DFT results

Formula, Space group, Case, Theory, Remark, Result, expt.
germanium dioxide, "I-42d, #122", -, r²SCAN, -, high-frequency dielectric constant ε∞ (r2SCAN) 2.62, GeO2 (P42/mnm): electronic permittivity 4.4 (along c)
Na3TlFe2O6, "C2/m, #12", -, Boltzmann equation in the hybrid HSE06, without scattering by spins, "max-to-min anisotropy ratio of the phonon thermal conductivity at 300 K from HSE06 BTE calculations 1.41; HSE06 lattice thermal conductivity along the least conductive direction at 300 K 2.81 W m⁻¹ K⁻¹; average κL at 300 K (HSE06, BTE) 3.51 W m⁻¹ K⁻¹", -
Ca3Bi4, "Cmcm, #63", -, r²SCAN, -, shear modulus of elasticity 13 GPa; tensile modulus 36 GPa, -
(2-1-12) LaZrSbO6 surface, "P312, #149", -, r²SCAN, -, surface energy per unit area 1.08 J/m^2, -
Ca3Sn2O7, "Cmc2_1, #36", -, r2SCAN+rVV10, -, mass per unit volume 5.03 g/cm³; energy above the convex hull of competing phases 27 meV atom⁻¹; cohesive energy (E_coh) 5.48 eV per atom, -
Lu3Pt4, "R-3, #148", -, r²SCAN, -, twice the first moment of the Eliashberg function α²F(ω) 27 meV²; α²F-weighted log-average phonon energy from r2SCAN 7.0 meV, -
LaMgGaO4, "Pnma, #62", -, DD-r2SCANH with spin-orbit coupling, -, computed energy gap 6.46 eV, -
Ca3In, "P6_3/m, #176", -, r²SCAN, -, magnetic moment per atom 0.00 Bohr magnetons per atom, -
K2Zn5As4, "Cmcm, #63", -, r²SCAN, -, magnetic moment per atom 0.00 Bohr magnetons per atom, -
Th5Rh2, C2/c, (30-1) surface, r²SCAN, -, surface energy per unit area 1.24 J/m^2, -
Rh3Sn, "P6_3/mmc, #194", -, r²SCAN, -, magnetic moment per atom 0.00 Bohr magnetons per atom, -
Pr2PdO4, Cmce, -, HSE, 4f levels left out, computed minimum vertical gap between the valence and conduction bands 1.53 eV; computed SOC-corrected band gap 1.43 eV, -
MnAu8, I4/mmm, -, r2SCAN+rVV10, -, width of the hyperbolic energy window 0.00 eV; CIELAB chroma 15; lightness in CIE L*a*b* colour space 84; redness (a*) 5; CIELAB b* 14; lowest plasma energy ħω_p over all polarisations 5.87 eV, -
Y4Bi3Te, "R-3m, #166", -, rev-vdW-DF2, -, magnetic moment per atom 0.00 Bohr magnetons per atom, -
naquite (iron monosilicide), -, -, GGA-PBEsol, -, incompressibility 239 GPa, "bulk modulus 172 GPa (B20, powder, X-ray diffraction in multianvil apparatus)"
GeSe2, Ibam, -, r2SCAN+rVV10, -, ΔHf -0.26 eV per atom, GeSe2 (phase not stated): formation enthalpy -93.2 kJ/mol (298.15 K)
CaTaB4, "Pbam, #55", -, r²SCAN, -, mass per unit volume 6.62 g/cm³; energy above the convex hull of competing phases 171 meV atom⁻¹; cohesive energy (E_coh) 6.22 eV per atom; electronic density of states at the Fermi level N(EF) 0.31 per eV per atom, -
RbNaO, "P4/nmm, #129", -, r2SCAN+rVV10, -, mass per unit volume 3.96 g/cm³; energy above the convex hull of competing phases -17 meV atom⁻¹; cohesive energy (E_coh) 2.87 eV per atom, -
NdCdSn, "I4/mmm, #139", -, r²SCAN, 4f moments left out, magnetic moment per atom 0.00 Bohr magnetons per atom, -
ordered Ga0.75Al0.25P, "I-42m, #121", -, HSE, -, "κph(300 K) along a from HSE06 Boltzmann transport calculations 57.99 W m⁻¹ K⁻¹; κ_lat along the b axis at 300 K from the phonon Boltzmann equation in HSE06 57.99 W m⁻¹ K⁻¹; lattice thermal cond. κ_latt ∥ c (T = 300 K, HSE06, Boltzmann eq.) 58.77 W m⁻¹ K⁻¹; cutoff MFP giving half of the total lattice thermal conductivity at 300 K by the BTE with the HSE06 hybrid functional 826.9 nm; Tr(κL)/3 of the isotope-pure crystal at 300 K from the phonon Boltzmann equation with HSE06 59.93 W m⁻¹ K⁻¹; relative weight of four-phonon processes in the scattering of heat-conducting phonons at 300 K with the HSE06 hybrid functional 7.5 %", -
LaFeTeO6, "P-31c, #163", -, r²SCAN, without scattering by spins, "κL along a at 300 K (BTE, r2SCAN) 5.80 W m⁻¹ K⁻¹; κL along b at 300 K (r2SCAN, phonon BTE) 5.80 W m⁻¹ K⁻¹; phonon thermal conductivity along the c axis at 300 K from r2SCAN Boltzmann transport calculations 4.90 W m⁻¹ K⁻¹; mean κ_lat at 300 K with no phonon–isotope scattering (r2SCAN phonon BTE) 5.52 W m⁻¹ K⁻¹; lattice contribution to the thermal conductivity at 300 K, maximized over direction (Boltzmann equation, r2SCAN functional) 5.80 W m⁻¹ K⁻¹", -
BaAg2Sn2, "I4/mmm, #139", -, r²SCAN, -, atomic volume 27.1 A^3/atom, volume 26.26 Å³/atom (diffraction)
Mo9Se11, "Cmcm, #63", -, r²SCAN, the magnetic order is undecided, maximum on-site magnetic moment 0.17 μ_B; magnetization 0.00 T; spin polarization ratio at the Fermi energy (absolute value) 0.00 %; ferromagnetic stabilization energy relative to the lowest competing magnetic order 0.0 meV per magnetic atom, -
CaMg5O6, C2/m, temperature: 300, Boltzmann equation in r2SCAN, -, direction-averaged lattice contribution to the thermal conductivity at 300 K from Boltzmann transport theory at the r2SCAN level 14.28 W m⁻¹ K⁻¹; minimum principal component of κph(300 K) from the BTE at the r²SCAN level 12.99 W m⁻¹ K⁻¹; ratio of maximum to minimum directional lattice thermal conductivity at 300 K from the Boltzmann transport equation with the r2SCAN functional 1.18; r2SCAN BTE mode-averaged phonon linewidth normalized by frequency at 300 K 1.27 %, -